Computed values

We ran GGA-PBEsol on a two-dimensional (2D) nanosheet of InSb3Se4S2 (remark: doubtful) and found that its electron affinity is 4.66 eV.
When monoclinic YAuH2O4 (Pm) is calculated with r²SCAN (remark: doubtful: it includes the strain energy of another functional's geometry), the E_form is -1.50 eV/atom.
We ran GGA-PBE on a (001)-oriented monoclinic ordered Zr0.5Ti0.5O2 surface (P2_1) (15.4 Å thick film) and found that its calculated band gap is 2.63 eV. In the lab, bulk Zr0.5Ti0.5O2 (alloy, Pbcn) shows a band gap of 3.65 eV (diffuse reflectance at room temperature).
We ran PBE+D3(BJ) on a (11-20)-oriented hexagonal ordered Sn0.5Ge0.5 surface (P6_3mc) (6.5 Å film with H-terminated surfaces) and found that its IP is 4.96 eV.
We ran HSE on a two-dimensional (2D) nanosheet of monoclinic SnSSe (P2_1/m) (2 ML) and found that its IP is 6.60 eV.
When a (11-20)-oriented rhombohedral InGaZnO4 surface (R3m) (5.0 Å thick film) is calculated with r²SCAN, the IP is 5.95 eV.
We ran GGA-PBEsol on a (110)-oriented tetragonal Sc2YN3 surface (I4/mmm) (9.3 Å thick film) and found that its workfunction is 3.26 eV.
When a (100)-oriented orthorhombic TiNiGe2 surface (Pmn2_1) (3.9 Å thick film) is calculated with optB88-vdW, the DOS within ~0.2 eV of EF is 0.586 states/eV per atom.